Computed values

crystal & symmetry & case & theory & result & measured \\
\hline
Y3BiO3 & C2/m & - & r2SCAN meta-GGA & heat of formation -3.06 eV/atom & - \\
Mg4As2O & Pnma & - & HSE06 hybrid DFT & calculated smallest direct gap 1.17 eV; calculated E_gap with SO coupling 1.16 eV & - \\
PrPt4Tl & I4/mmm & - & r2SCAN meta-GGA & K_0 57 GPa & - \\
LaIr2Ga3 & Cmcm & - & r2SCAN meta-GGA & shear modulus 49 GPa; Young's modulus (Y) 131 GPa & - \\
Zr15Ag2Hg2Sn & P4_2/m & - & r2SCAN+rVV10 & heat of formation -0.20 eV/atom & - \\
Pr4Bi2O & I4/mmm & - & r2SCAN+rVV10 & volume 28.6 Å³/atom & - \\
Ag3Sn & Amm2 & - & r2SCAN meta-GGA & shear modulus 21 GPa; Young's modulus (Y) 58 GPa & Ag3Sn (Pmmn): Young's modulus 75 GPa (nanoindentation) \\
Ta55Sb8Se10 & C2 & - & r2SCAN meta-GGA & shear modulus 35 GPa; Young's modulus (Y) 95 GPa & - \\
KTeF5 (potassium pentafluorotellurate) & P4/nmm & - & r2SCAN meta-GGA & net spin moment 0.00 Bohr magnetons per atom & - \\
Na4TeO5 & P-1 & - & HSE06 hybrid DFT & calculated electronic band gap 4.02 eV & - \\
Mo7Al6B28 & P6/m & neutral vacancy on the aluminum sublattice & r2SCAN meta-GGA & total magnetic moment change ΔM upon vacancy formation 0.00 μ_B & - \\
SiC (silicon carbide) & R3m & (11-20) face & r2SCAN meta-GGA & ionization potential 5.60 eV & SiC (cubic, F-43m): ionisation energy 7 eV (photoemission threshold) \\